First-principles data

C16H4Br4N4 [P-1, triclinic], +2.4% biaxial strain in the (100) plane by vdW-DF2 → hole mass (harmonic mean over directions) 1.718 m_e
CuAl [Cmcm, orthorhombic] by r2SCAN → density 5.652 g/cm³, mean distance to the nearest neighbour 2.473 Å, lattice constant a 2.821 Å, lattice constant b 9.431 Å, lattice constant c 3.998 Å, mean distance from the Cu site to its 11 nearest neighbours 2.600 Å; vs expt.: CuAl (η, C2/m): density = 5.31 g/cm³
PbTe [F-43m, cubic], on the lattice of HgTe by MACE-MPA-0 (machine-learned potential) → elastic constant C11 57.81 GPa, elastic constant C12 82.05 GPa, elastic constant C44 -31.41 GPa
TiNi4Ag [F-43m], at 10 GPa by r2SCAN → volume 11.7 Å³/atom
CuC4N6 [P42/mnm, tetragonal] by PET-OMat-S+D3(BJ) (machine-learned potential) → volume 15.6 Å³/atom
Lu4AsSb2Bi [P2/m, monoclinic] by PBEsol → energy of formation -1.03 eV/atom
TiBrI2 [Ama2, orthorhombic] by PBEsol+SOC → largest orbital moment on one atom, in size 0.025 μB
Mn2PbAl [P4/mmm, tetragonal] by r2SCAN (remark: doubtful: the cells may differ in a second way, such as a distortion that only some of them made, so their differences needn't come from the stated change) → energy of formation 0.07 eV/atom
ZnGa2S2TeSe [P1, triclinic], -0.8% uniaxial strain along [001] by r2SCAN → theoretical smallest direct gap 1.983 eV
Ru3Ni2 [R-3m], on the lattice of Co3Ni2 by PBEsol → density of states within about 0.2 eV of the Fermi level 1.225 states/eV per atom, spin polarisation near the Fermi level -5.98 %, largest spin moment on one atom 0.106 μB
ordered CsCd0.5Zn0.5F3 [Fm-3m, cubic] by PET-MAD-S 1.6 (machine-learned potential) → volume 16.3 Å³/atom
CdMn2Rh3 [P4/mmm, tetragonal] by PET-OMat-S (machine-learned potential) → lowest optical phonon at the zone centre (negative if imaginary) 92.39 cm⁻¹
In6AlAs6P [R3m], -2% biaxial strain in the (0001) plane by PBEsol → energy relative to the unstrained cell 8.615 meV/atom, mean in-plane stress, positive in tension -2.603 GPa
wolframite-type InVO4 [P2/c, monoclinic], -1% biaxial strain in the (100) plane by r2SCAN → volume 10.9 Å³/atom; vs expt.: unstrained InVO4 (Cmcm): volume = 13.53 Å³/atom (diffraction)
Sc4GaC2Sb [P-6m2, hexagonal] by r2SCAN → lattice constant a 3.364 Å, lattice constant c 14.36 Å, density 4.667 g/cm³, mean distance to the nearest neighbour 2.477 Å
Zr2NbNi4Si4 [Imm2, orthorhombic] by MACE-MPA-0 (machine-learned potential) → shear modulus (Hill average) 106.6 GPa, Young's modulus (Hill average) 265.7 GPa, Poisson's ratio (Hill average) 0.246, longitudinal speed of sound in a polycrystal 6.863 km/s, transverse speed of sound in a polycrystal 3.985 km/s, elastic Debye temperature 546.3 K
CClN [Pmmn], on the lattice of CBrN by LDA (remark: doubtful) → hole mass (harmonic mean over directions) 6.364 m_e
Cr8Pt [I4/mmm] by SevenNet-l3i5 (machine-learned potential) (remark: without LO-TO splitting) → top optical phonon 342 cm-1
Sn6N6TeS2 [P-31m, trigonal] by PET-MAD-S 1.6 (machine-learned potential) → elastic constant C44 25.94 GPa, Poisson's ratio (Hill average) 0.399, longitudinal speed of sound in a polycrystal 4.855 km/s, transverse speed of sound in a polycrystal 1.991 km/s, elastic Debye temperature 267.3 K
SrZnSn [P-6m2, hexagonal] by r2SCAN+D3(BJ)-ATM → density of states within about 0.2 eV of the Fermi level 0.369 states/eV per atom
Ni4CoSn [C2/m, monoclinic] by PBEsol → density 9.686 g/cm³, mean distance to the nearest neighbour 2.449 Å, lattice constant a 7.946 Å, lattice constant b 3.616 Å, lattice constant c 5.164 Å, β of the conventional cell 107.6 °
ordered Mg0.2Cd0.8S0.2Te0.8 [I-4m2, tetragonal] by r2SCAN → mean electron mass 0.13 m_e
Ir3Si [Fm-3m, cubic] by PBEsol → lowest optical phonon at the zone centre (negative if imaginary) -98.29 cm⁻¹
CoPdNi2Si4 [Pm] by MS-B86bl → volume 12.5 Å³/atom